DFT-PBEsol gives monoclinic In$_{3}$Ga$_{2}$AlAs$_{6}$ in No. 5 (remark: doubtful: the gap is so narrow that the bands may be crossed or inverted) a computed energy band gap of 0.11 eV.
SevenNet-l3i5 (machine-learned potential) predicts that CsInSn2O6 in P4/mmm (remark: without LO-TO splitting) has a highest-frequency Γ mode without LO–TO splitting of 801 1/cm.
DFT-PBE gives CoSi in F-43m a volume of 16.4 Å^3/atom.
DFT-PBE gives hexagonal LiBaAs in No. 187 (under biaxial strain of -1.2% in the (0001) plane) a min. optical phonon freq. at Γ (imag. as negative) of 79.06 1/cm.
DFT-PBE predicts that monoclinic Mo$_{3}$FeN$_{4}$ in No. 10 (uniaxial strain ε = -3% along [010]) has a magnetic moment of 0.36 Bohr magnetons per atom.
DFT-PBEsol gives Ni2HgSn in P6mm a volume of 16.8 Å^3/atom.
rigid-ion Morse (force field) predicts that orthorhombic ordered Sn$_{0.25}$Si$_{0.75}$O$_{2}$ in No. 71 has a min. optical phonon freq. at Γ (imag. as negative) of -207.1 1/cm.
DFT (LDA) gives LaCo2As2 in I4/mmm (+1.5% biaxial strain in the (001) plane) a computed energy band gap of 0.00 eV.
revTPSS predicts that tetragonal Mg$_{3}$Cu$_{2}$O$_{4}$Cl$_{2}$ in No. 139 has a density of electronic states g(E) within roughly 0.4 eV on either side of the Fermi level of 0.139 states/eV per atom.
DFT-PBE gives trigonal HfZrNbN$_{3}$ in No. 156 (under biaxial strain of +1.5% in the (0001) plane) an ε$_{zz}$ (z normal to the (0001) plane) of -1.341 %.
DFT-PBE predicts that InBN2 in P3m1 has a D$_{calc}$ of 5.941 g cm⁻³, a mean nearest-neighbour distance of 1.714 angstrom, a unit-cell edge length a of 3.082 angstrom, a length of lattice vector c of 5.221 angstrom and a mean bond length between the B site and its 4 nearest neighbours of 1.759 angstrom.
DFT-PBE gives Nb2WCrN4 in Amm2 (-1% biaxial strain in the (001) plane) a computed energy band gap of 0.00 eV.
DFT-PBE predicts that trigonal TaVN$_{2}$ in No. 156 has a volume of 11.9 Å^3/atom.
DFT-PBEsol gives InN (remark: doubtful) an arithmetic mean of the Voigt and Reuss shear moduli of 52.36 GPa, a VRH Young's modulus of 139.1 GPa, a single-crystal elastic constant C11 of 211.9 GPa, a single-crystal elastic constant C12 of 108.4 GPa, a single-crystal elastic constant C13 of 88.49 GPa and a single-crystal elastic constant C33 of 221.4 GPa. When it is measured, the C12 is 104 GPa (298 K). When InN (P63mc) is measured, the C11 is 225 GPa (film, grazing-incidence inelastic x-ray scattering), the C13 is 108 GPa (film, grazing-incidence inelastic x-ray scattering) and the C33 is 265 GPa (film, grazing-incidence inelastic x-ray scattering).
GW (G₀W₀@PBE) gives zinc blende ZnS a computed energy band gap of 3.34 eV. In experiments on ZnS (F-43m), the band gap is 3.68 eV (zinc blende, direct, bulk).
DFT-PBE gives Ag2I3 in R-3c (at 4 GPa) a volume of 29.5 Å^3/atom.
DFT-PBEsol gives orthorhombic Rb$_{2}$Se$_{3}$ in No. 36 (uniaxial strain ε = -1.5% along [010]) a unit-cell edge length a of 7.634 angstrom, a unit cell dimension b of 10.82 angstrom, a length of lattice vector c of 7.754 angstrom, a D$_{calc}$ of 4.230 g cm⁻³, a mean nearest-neighbour distance of 2.800 angstrom and a shortest Rb–X distance (X in the first shell) of 3.352 angstrom. As measured, Rb2Se3 (Cmc21) has a = 7.856, b = 10.858, c = 7.977 Å (crystal structure determination, on the paper's own axes).
PET-OMat-S (machine-learned potential) predicts that trigonal ordered In$_{0.5}$Ga$_{0.5}$Bi in No. 156 has a volume of 37.2 Å^3/atom.
PET-OMAD-S+D3(BJ) (machine-learned potential) gives monoclinic In$_{3}$GaAl$_{2}$Sb$_{6}$ in No. 8 a min. optical phonon freq. at Γ (imag. as negative) of 34.81 1/cm.
DFT-r2SCAN predicts that cubic RbAu in No. 221 (in the unit cell of CsAu) has a computed energy band gap of 0.86 eV.
HSE06@PBE predicts that hexagonal ordered K$_{0.5}$Li$_{0.5}$Se in No. 194 has a computed min. direct gap of 1.807 eV.
DFT-PBE predicts that breathing pyrochlore CuGaCr$_{4}$S$_{8}$ (uniaxial strain ε = -2% along [111]) has a volume of 17.5 Å^3/atom.
DFT-PBEsol predicts that Fe2PtPd in Pmmm has a unit-cell edge length a of 2.678 angstrom, a unit cell dimension b of 3.726 angstrom, a length of lattice vector c of 5.362 angstrom, a D$_{calc}$ of 12.82 g cm⁻³ and a mean nearest-neighbour distance of 2.655 angstrom.
DFT (LDA) gives trigonal ScGe$_{2}$GaTe$_{5}$ in No. 156 a density of electronic states g(E) within roughly 0.2 eV on either side of the Fermi level of 0.413 states/eV per atom.